{"formula": "LiNbO3 (lithium niobate)", "sg": "C2/m", "xc": "DFT (PBEsol)", "atomic volume [Å3/atom]": 11.9, "experiment": "LiNbO3 (R3c): volume 10.62 Å³/atom (293 K, diffraction)"}
{"formula": "gamma-CuI", "sg": "F-43m", "xc": "PET-MAD-S 1.6+D3(BJ) (machine-learned potential)", "atomic volume [Å3/atom]": 26.6, "experiment": "volume 29.08 Å³/atom (diffraction)"}
{"formula": "LiMgAg2", "sg": "P4/mmm", "xc": "DFT (PBE)", "atomic volume [Å3/atom]": 17.5}
{"formula": "InGa2SbAs2", "sg": "C2", "xc": "PET-OMAD-S+D3(BJ) (machine-learned potential)", "atomic volume [Å3/atom]": 25.5}